- aluminum titanate (Pnnm), (010) in-plane biaxial strain of +1%: DFT-r2SCAN cell volume per atom 11.8 A^3/atom
- ordered Mg₀.₄Cd₀.₂Zn₀.₄Se (I-4m2): DFT-r2SCAN cell volume per atom 25.3 A^3/atom
- Cl1 O4 Sb2 Y1 (P4/mmm): LAK cell volume per atom 16.2 A^3/atom
- Pb1 V1 (P2₁3): DFT-HSE06 cell volume per atom 18.8 A^3/atom
- Ge1 Pt1 Zn2 (P6₃/mmc): DFT-r2SCAN cell volume per atom 15.9 A^3/atom
- cubic potassium tantalate, (110) in-plane biaxial strain of +0.5%: DFT-PBEsol cell volume per atom 12.8 A^3/atom [experiment: unstrained KTaO3 (Pm-3m): volume 12.69 Å³/atom (298 K, diffraction)]
- Al1 Cd4 Hf5 (P4/mmm), (001) in-plane biaxial strain of +0.5%: DFT-r2SCAN cell volume per atom 20.4 A^3/atom
- Nb1 Ni4 Ru2 Si10 W1 (C2), at 4.5 GPa: DFT-r2SCAN cell volume per atom 14.0 A^3/atom
- Ga8 Ru1 U2 (P4/mmm): PET-OMat-S (machine-learned potential) (remark: not the ground state) cell volume per atom 18.8 A^3/atom [experiment: volume 18.53 Å³/atom (diffraction)]
- Br6 Cs1 I1 (P-1), starting from the P1 structure: DFT-r2SCAN cell volume per atom 40.2 A^3/atom
- Y3P2Bi (P-3m1), at 2 GPa: DFT-r2SCAN cell volume per atom 24.8 A^3/atom
- As1 C3 Ti4 (R-3m): DFT-PBEsol cell volume per atom 11.5 A^3/atom
- Cu1 Ga1 Mg2 Te4 (I-42m): DFT-r2SCAN cell volume per atom 30.5 A^3/atom
- strontium peroxide (I4/mmm), at 9 GPa: DFT-r2SCAN cell volume per atom 12.9 A^3/atom [experiment: SrO2 (I4/mmm) at ambient pressure: volume 13.76 Å³/atom (diffraction)]
- ordered In₀.₂₅Al₀.₇₅P₀.₅Sb₀.₂₅As₀.₂₅ (Cm), (100) in-plane biaxial strain of +2%: DFT-HSE06 cell volume per atom 25.0 A^3/atom
- Fe6AlGaSi4 (P6/mmm): HISS (remark: doubtful) cell volume per atom 14.1 A^3/atom
- Al2 Au1 Pd6 (Fmmm): r2SCAN+rVV10 cell volume per atom 14.7 A^3/atom
- Br1 H3 Pb1 (Cmc2₁): rVV10 cell volume per atom 18.9 A^3/atom
- Ag2MgSiSeTe3 (Cm): DFT-PBEsol cell volume per atom 28.9 A^3/atom
- ZnN6 (C2), +1.6% biaxial strain in the (010) plane: CHGNet 0.3.0 (machine-learned potential) cell volume per atom 15.6 A^3/atom
- Ba3 O7 V2 (I4/mmm), AFM stacking of FM (110) layers: DFT-PBEsol (remark: doubtful: a label or description may not fit the structure that was computed) cell volume per atom 13.3 A^3/atom
- Bi1 Ge2 Se3 (C2/m): r2SCAN+rVV10 cell volume per atom 28.3 A^3/atom
- manganese aluminum boride MAB phase: DFT-r2SCAN cell volume per atom 8.9 A^3/atom [experiment: volume 9.35 Å³/atom (diffraction)]
- carbon tetraiodide (Cmc2₁): HSE06+D3 cell volume per atom 43.5 A^3/atom
- Hf1 Rh5 (Cmmm): DFT-r2SCAN cell volume per atom 14.6 A^3/atom
- Cu3 Li3 P2 S8 (P1): DFT-r2SCAN cell volume per atom 18.2 A^3/atom
- Al5 Cu2 Ir2 Ni1 (Cm), (010) in-plane biaxial strain of -1.5%: DFT-PBEsol cell volume per atom 13.8 A^3/atom
- Nb11 Ta1 (Cmmm), at 6 GPa: MACE-MPA-0 (machine-learned potential) cell volume per atom 17.7 A^3/atom
- Sc2BiSb (P-6m2): MACE-MPA-0 (machine-learned potential) cell volume per atom 26.6 A^3/atom
- Al1 Ga2 In3 P6 (Pm), at 6 GPa: PET-OMAD-S+D3(BJ) (machine-learned potential) cell volume per atom 20.6 A^3/atom
- LaAgIn2Al (I-4m2): BEEF-vdW cell volume per atom 25.1 A^3/atom
- Co5 Pd3 (R3m), at 2.5 GPa: DFT-r2SCAN cell volume per atom 12.4 A^3/atom